Within DFT-PBEsol, GaAlSe3 (R-3, rhombohedral) is found to have a ΔHf of -0.61 eV atom⁻¹. Within DFT-PBEsol, MgZnSi2N4 (P2_1, monoclinic) (-0.8% [100] uniaxial strain) is found to have a longest Mg–neighbour distance in the first coordination sphere of 2.109 Å and a mean lateral strain ε_lat of 0.203 %. Within GW (G₀W₀@PBE), Ga2Al2AsP3 (Fmm2) (+2% uniaxial strain along [010]) is found to have a calculated Eg^dir of 1.980 eV. ordered Cs0.5Na0.5F (R-3m, rhombohedral) ((0001) biaxial strain, ε = +0.5%) was studied in DFT-PBEsol, where its electron effective mass equals 0.44 m₀. ZrWTe4 (Pc, monoclinic) was studied in PET-MAD-S 1.6 (machine-learned potential), where its cell volume per atom equals 27.9 A^3/atom. Within GFN1-xTB (tight binding), gallium nitride ((0001) biaxial strain, ε = -1.5%) is found to have a strain energy Es of 4.046 meV per atom and a ⟨σ∥⟩ (tension positive) of -3.384 GPa. Mn3SnC (Pm-3m, cubic) ((111) biaxial strain, ε = +1.2%) was studied in DFT-PBEsol, where its lattice parameter a equals 3.860 Å, its crystallographic density Dx equals 8.533 g/cm^3, its mean nearest-neighbor separation equals 2.086 Å, its distance from manganese to the closest atom in its first coordination shell equals 1.930 Å, its longest Mn–neighbour distance in the first coordination sphere equals 1.930 Å and its lattice strain Δd/d0 of the (111) planes equals -0.975 %. In the lab, unstrained Mn3SnC (cubic antiperovskite, Pm-3m) shows a = 3.996 Å (300 K, neutron powder diffraction). CsSrI3 (Pm-3m) was studied in PET-OMat-S (machine-learned potential) (remark: without LO-TO splitting), where its maximum zone-center phonon frequency (no LO-TO splitting) equals 129 1/cm. Within PET-OMat-S+D3(BJ) (machine-learned potential), HfPtSi (F-43m, cubic) is found to have a lowest zone-center optical phonon frequency (negative if imaginary) of 186.9 1/cm. SnSi2 (Fm-3m, cubic) was studied in DFT-PBE, where its ΔHf equals 0.74 eV atom⁻¹. Sn2MgS3 (P4/nmm, tetragonal) was studied in rev-vdW-DF2, where its ΔHf equals -0.70 eV atom⁻¹. Ca2MnP2O9 (C2/c, monoclinic) was studied in PBE+U, where its magnetic moment equals 0.21 μB per atom. Within HSEsol, ordered AlP0.5As0.5 (Pm, monoclinic) is found to have a calculated E_gap of 1.82 eV. ordered Ge0.5Si0.5O2 (P-42_1m, tetragonal) (+0.5% [001] uniaxial strain) was studied in DFT-PBEsol, where its strain energy Es equals 0.303 meV per atom and its uniaxial stress (tension positive) equals 2.505 GPa. Within DFT-PBEsol, CuAlAs2P2 (C2) is found to have a distance from arsenic to the closest atom in its first coordination shell of 2.334 Å and a longest As–neighbour distance in the first coordination sphere of 2.550 Å. Within PBE+D3(BJ), Cd2Zr2P3Cl3 (C2/m, monoclinic) is found to have a ΔHf of -0.80 eV atom⁻¹. Within DFT-r2SCAN, V6CN5 (P2/m, monoclinic) ((001) biaxial strain, ε = -1%) is found to have a longest N–neighbour distance in the first coordination sphere of 2.100 Å and a lattice strain Δd/d0 of the (001) planes of 0.799 %. cubic strontium nickel tungstate (Fm-3m, cubic) was studied in DFT-PBEsol (remark: doubtful), where its electron effective mass equals 0.65 m₀. Within PET-OMat-S (machine-learned potential), ordered Hg0.5Cd0.5Te (P-4m2, tetragonal) is found to have a cell volume per atom of 36.7 A^3/atom. CoCuSbP (P3m1, trigonal) was studied in DFT (LDA), where its cell volume per atom equals 15.1 A^3/atom. t-zirconia ((001) biaxial strain, ε = +2%) was studied in rigid-ion Morse (force field) (remark: doubtful), where its cell volume per atom equals 11.4 A^3/atom. Experimentally, unstrained ZrO2 (P42/nmc) has a volume of 11.13 Å³/atom (diffraction). CuPt-ordered InP0.5As0.5 (R3m, rhombohedral) (-1% [0001] uniaxial strain) was studied in GFN1-xTB (tight binding), where its lowest zone-center optical phonon frequency (negative if imaginary) equals 27.19 1/cm. A 2D slab of InBCO was studied in HSE03 (remark: doubtful), where its electron affinity (EA) equals 6.36 eV. Within PET-OMAD-S (machine-learned potential), Cs2Sn4Cl5Br5 (Cm, monoclinic) (-1.2% [100] uniaxial strain) is found to have a strain energy Es of 0.396 meV per atom and a uniaxial stress (tension positive) of -0.349 GPa.